Formula, Symmetry, System, Theory, Calculated largest energy gap near the Fermi level [eV], Calculated energy separation between the highest filled and lowest empty states [eV], experiment
orthorhombic ordered Zr0.5Ti0.5O2, Pnc2, "neutral Ti-on-Zr antisite, 24-site supercell", HSE06, 4.320, 4.320, "undoped Zr0.5Ti0.5O2 (alloy, Pbcn): band gap = 3.65 eV (diffuse reflectance at room temperature)"